Calculated properties

chalcopyrite InAgTe$_{2}$; hybrid DFT (HSE06); theoretical maximum bandgap in the neighbourhood of the Fermi energy 1.006 eV; theoretical HOMO-LUMO energy gap ΔE$_{HL}$ 1.006 eV [experiment: band gap = 1.0 eV]
Ga2AlAs3 (space group I-4m2), under -1.2% of biaxial strain in the (001) plane; DFT (r2SCAN); theoretical maximum bandgap in the neighbourhood of the Fermi energy 1.379 eV; theoretical HOMO-LUMO energy gap ΔE$_{HL}$ 1.379 eV
LiLa2RuO6 (space group C2/m); hybrid DFT (HSE06) (remark: not the ground state); theoretical maximum bandgap in the neighbourhood of the Fermi energy 2.250 eV; theoretical HOMO-LUMO energy gap ΔE$_{HL}$ 2.250 eV; largest atomic spin magnetic moment 1.835 μ_B [experiment: LiLa2RuO6 (P21/c): ordered moment = 2.2 μB (for Ru, give or take 0.2, by neutron diffraction)]
thortveitite-type In$_{2}$Si$_{2}$O$_{7}$; evGW@r2SCAN; theoretical maximum bandgap in the neighbourhood of the Fermi energy 5.828 eV; theoretical HOMO-LUMO energy gap ΔE$_{HL}$ 5.828 eV
Hg$_{2}$Cd$_{3}$STe$_{4}$ (space group P1, no. 1); DFT (r2SCAN); theoretical maximum bandgap in the neighbourhood of the Fermi energy 0.327 eV; theoretical HOMO-LUMO energy gap ΔE$_{HL}$ 0.327 eV
LuHCl, C incorporated on the H sublattice (C$_\text{H}$) in a sheet, substitution level 1/8; HSE12; theoretical maximum bandgap in the neighbourhood of the Fermi energy 1.252 eV; total spin magnetic moment of the cell 1 μ_B; largest atomic spin magnetic moment 0.139 μ_B
SrCa2PbTe4 (space group P2/m), neutral Sr vacancy, 32-atom cell; hybrid DFT (HSE06); theoretical maximum bandgap in the neighbourhood of the Fermi energy 2.531 eV; theoretical HOMO-LUMO energy gap ΔE$_{HL}$ 0.000 eV
InCl$_{3}$, Y incorporated on the In sublattice (Y$_\text{In}$) in a sheet, substitution level 1/8; HSE03; theoretical maximum bandgap in the neighbourhood of the Fermi energy 5.144 eV; theoretical HOMO-LUMO energy gap ΔE$_{HL}$ 5.144 eV
double perovskite FeNaCs$_{2}$Cl$_{6}$ (space group Fm$\bar{3}$m, no. 225); hybrid DFT (HSE06); theoretical maximum bandgap in the neighbourhood of the Fermi energy 3.089 eV; theoretical HOMO-LUMO energy gap ΔE$_{HL}$ 3.089 eV; largest atomic spin magnetic moment 4.197 μ_B [experiment: optical gap = 2.48 eV (at 90 K, by optical absorption, on a single crystal), ordered moment = 3.4 μB (for Fe, 1.5 K, neutron powder diffraction)]
Y$_{2}$MgO$_{4}$ (space group Imma, no. 74), neutral Y on the Mg site (Y$_\text{Mg}$), calculated in a cell of 28 atoms; mBJ; theoretical maximum bandgap in the neighbourhood of the Fermi energy 5.153 eV; theoretical HOMO-LUMO energy gap ΔE$_{HL}$ 0.000 eV
bridgmanite (MgSiO$_{3}$) (space group Pnma, no. 62); DD-r2SCANH; theoretical maximum bandgap in the neighbourhood of the Fermi energy 10.08 eV; theoretical HOMO-LUMO energy gap ΔE$_{HL}$ 10.08 eV [experiment: MgSiO3 (enstatite, Pbca): band gap = 8.8 eV (300 K, normal-incidence specular reflectance)]
Au$_{2}$BaO$_{2}$ (space group I4$_{1}$/amd, no. 141), neutral H at an interstitial site (H$_\text{i}$), calculated in a cell of 30 atoms; hybrid DFT (HSE06); theoretical maximum bandgap in the neighbourhood of the Fermi energy 0.807 eV; theoretical HOMO-LUMO energy gap ΔE$_{HL}$ 0.615 eV; total spin magnetic moment of the cell 1 μ_B; largest atomic spin magnetic moment 0.154 μ_B
α-V2O5 (space group Pmmn); GW (G0W0 from HSE06); theoretical maximum bandgap in the neighbourhood of the Fermi energy 3.946 eV; theoretical HOMO-LUMO energy gap ΔE$_{HL}$ 3.946 eV [experiment: optical gap = 2.24 eV (orthorhombic layered (Pmmn), optical transmission)]
TiHfSi$_{2}$O$_{8}$ (space group C222, no. 21), neutral O vacancy (V$_\text{O}$) (site 2 of 3), calculated in a cell of 48 atoms; hybrid DFT (HSE06); theoretical maximum bandgap in the neighbourhood of the Fermi energy 2.398 eV; theoretical HOMO-LUMO energy gap ΔE$_{HL}$ 2.398 eV
SrCaGa4O8 (space group Imm2); hybrid DFT (HSE06); theoretical maximum bandgap in the neighbourhood of the Fermi energy 4.752 eV; theoretical HOMO-LUMO energy gap ΔE$_{HL}$ 4.752 eV
K2LiAlH6 (space group Fm-3m); DFT (r2SCAN); theoretical maximum bandgap in the neighbourhood of the Fermi energy 3.157 eV; theoretical HOMO-LUMO energy gap ΔE$_{HL}$ 3.157 eV